First-principles data

According to HLE16, In₃MnSr [Pm-3m, no. 221] (uniaxially strained by +2% along [001], zero transverse strain) has a net magnetization of 0.00 μ_B/atom.

According to BLYP, ordered CdTe₀.₇₅Se₀.₂₅ [P-43m, no. 215] has a theoretical smallest direct gap of 0.486 eV.

At the DFT (r2SCAN) level, AlAu₂ [C2/c, no. 15] shows a D_calc of 13.84 g/cm³, a nearest-neighbor distance averaged over all atoms of 2.562 angstrom, a unit-cell edge length a of 8.534 angstrom, a lattice constant b of 5.020 angstrom, a c-axis lattice parameter of 5.646 angstrom and a lattice angle β of the conventional cell of 123.4 degrees.

According to hybrid DFT (HSE06), ordered Sn₀.₂Ge₀.₈Se [C2/m, no. 12] (uniaxially strained by +1% along [100], zero transverse strain) has a theoretical E_gap of 0.00 eV.

At the EAM (force field) level, D0a MoNi₃ ((010) biaxial strain, ε = +1.2%) (remark: doubtful: it relaxed to a cell whose proportions differ from the given one's by over 8%) shows an atomic volume of 12.2 Å3/atom. When unstrained MoNi3 (Pmmn) is measured, the volume is 11.90 Å³/atom (diffraction).

According to DFT (PBEsol), BaFScSi [P4/nmm, no. 129] has an atomic volume of 24.4 Å3/atom.

According to r²SCAN+rVV10, C₂O₄Si [C2/c, no. 15] has a D_calc of 2.180 g/cm³, a nearest-neighbor distance averaged over all atoms of 1.336 angstrom, a unit-cell edge length a of 10.59 angstrom, a lattice constant b of 4.857 angstrom, a c-axis lattice parameter of 8.584 angstrom and a lattice angle β of the conventional cell of 126.8 degrees.

According to LAK, As₂BaHfO₈ [C2/m, no. 12] (remark: doubtful: it includes the strain energy of another functional's geometry) has a formation energy of -2.53 eV atom⁻¹.

According to rVV10, TaCoSe5 [Cmcm] (+2.25% uniaxial strain along [100]) has an atomic volume of 21.9 Å3/atom.

According to DFT (LDA), Tl3AsS3 [R3m] has a theoretical E_gap of 0.43 eV.

According to HLE17, 3R-gallium monoselenide has a hole effective mass (harmonic mean over directions) of 0.449 m_e. When GaSe (phase not stated) is measured, the hole mass is 0.5 m_e (density-of-states, approximate value, p-type, Hall constant).

At the mBJ level, LiSe₂V [R3m, no. 160] shows an average electron effective mass of 1.00 m_e.

At the hybrid DFT (HSE06) level, scheelite-type F₄SrZn ((100) biaxial strain, ε = +1.5%) shows a theoretical smallest direct gap of 7.531 eV and a median photon energy hν for optical transitions of 16.16 eV.

According to DFT (LDA), CaNaP [F-43m, no. 216] (remark: without LO-TO splitting) has a maximum zone-center phonon frequency (no LO-TO splitting) of 245 cm⁻¹.

According to PET-MAD-S 1.6 (machine-learned potential), wurtzite aluminium arsenide (+2% uniaxial strain parallel to [0001]) has a strain-induced change in total energy of 3.716 meV per atom and an applied uniaxial stress (σ > 0 for tension) of 2.635 GPa.

According to optPBE-vdW, Nb3GaN [Cmcm] (-1.6% biaxial strain in the (001) plane) has an electronic DOS in a window of about ±0.2 eV centered on the Fermi energy of 0.506 states/eV per atom.

According to DFT (r2SCAN), GaInN₇Sc₅ [R3m, no. 160] has an average electron effective mass of 0.37 m_e.

At the evGW@r²SCAN level, AsB₂P [R3m, no. 160] ((10-10) biaxial strain, ε = +2.4%) shows a theoretical smallest direct gap of 3.553 eV.

According to AM05, PdScSn [P-62m, no. 189] (+2% uniaxial strain parallel to [0001]) has an electronic DOS in a window of about ±0.2 eV centered on the Fermi energy of 0.382 states/eV per atom.

At the optB88-vdW level, ScAuHg [P4/mmm] (on the lattice of ScAuAg) shows an electronic DOS in a window of about ±0.2 eV centered on the Fermi energy of 0.478 states/eV per atom.

At the r²SCAN+rVV10 level, Co₃IrTaTi [R3m, no. 160] shows an atomic volume of 13.4 Å3/atom.

At the DFT (PBEsol) level, Zn3STe2 [C222] shows an atomic volume of 22.4 Å3/atom.

According to rev-vdW-DF2, antimony selenide bromide (SbSeBr) [P6₃mc, no. 186] has a Voigt–Reuss–Hill shear modulus of 13.46 GPa, a polycrystalline Young's modulus (Hill) of 34.13 GPa, an elastic stiffness coefficient c11 of 56.02 GPa, an elastic stiffness coefficient c12 of 21.90 GPa and an elastic stiffness coefficient c13 of 12.68 GPa.

According to hybrid DFT (HSE06), Ag₂AlCl₆Na [R3, no. 146] ((10-10) biaxial strain, ε = +0.8%) has a theoretical E_gap of 4.37 eV.